Calculated properties

MgBr2 in P-3m1 / r²SCAN+rVV10 / V/N: 26.5 Å^3/atom
VRuIrZn in No. 129 / DFT (r2SCAN) / V/N: 13.4 Å^3/atom
CaMnSi2O6 in No. 5 / DFT (r2SCAN) / V/N: 12.0 Å^3/atom [observed: CaMnSi2O6 (C2/c): volume 11.48 Å³/atom (diffraction)]
Rb2CaCuF6 in No. 123 / DFT (r2SCAN) / V/N: 15.6 Å^3/atom
NbTcB in Cmcm / DFT (r2SCAN) / V/N: 12.4 Å^3/atom
NiFeReO6 in No. 102 / r²SCAN+U / V/N: 10.6 Å^3/atom
Hf2As4O13F2 in No. 5 / r²SCAN+rVV10 / V/N: 15.7 Å^3/atom
CdIn2Te2Se2 in C2 / DFT (r2SCAN) / V/N: 33.0 Å^3/atom
CoPd in No. 141 / DFT (r2SCAN) / V/N: 13.2 Å^3/atom
K2CuNbS4 in Fddd / r²SCAN+rVV10 / V/N: 25.6 Å^3/atom [observed: volume 26.50 Å³/atom (diffraction)]
RbY(SeO3)Cl2 in P-1 / DFT (r2SCAN) / V/N: 24.2 Å^3/atom
Ba2Ca(BO3)2 in No. 12 / DFT (r2SCAN) / V/N: 13.9 Å^3/atom [observed: volume 13.76 Å³/atom (diffraction)]
thallium tetrafluoroaluminate (TlAlF4) in No. 13 / DFT (r2SCAN) / V/N: 16.5 Å^3/atom [observed: TlAlF4 (P4/mmm): volume 14.36 Å³/atom (diffraction)]
CaCrO4 in I41/amd / DFT (r2SCAN) / V/N: 13.6 Å^3/atom [observed: volume 13.89 Å³/atom (diffraction)]
Rb5OCl3 in No. 123 / DFT (r2SCAN) / V/N: 36.0 Å^3/atom
boron arsenate (BAsO4) in No. 20 / hybrid DFT (HSE06) / V/N: 11.3 Å^3/atom [observed: BAsO4 (P3121): volume 10.25 Å³/atom (diffraction)]
K2Ni2CoF9 in No. 129 / r²SCAN+U / V/N: 13.2 Å^3/atom
CeB2C2 in No. 127 / DFT-PBE / V/N: 10.9 Å^3/atom [observed: volume 11.19 Å³/atom (diffraction)]
CsAgCuF5 in No. 15 / DFT (r2SCAN) / V/N: 16.4 Å^3/atom
Na2LiGe in No. 216 / DFT (r2SCAN) / V/N: 21.1 Å^3/atom
rubidium fluoroberyllate (Rb2BeF4) in No. 227 / DFT-PBE / V/N: 17.4 Å^3/atom [observed: Rb2BeF4 (Pnma): volume 16.21 Å³/atom (diffraction)]
TaReB in P-62m / DFT-PBE / V/N: 12.6 Å^3/atom
NiAcO3 in No. 221 / DFT (r2SCAN) / V/N: 11.8 Å^3/atom
L21 Co2FeGe / DFT-PBE / V/N: 11.8 Å^3/atom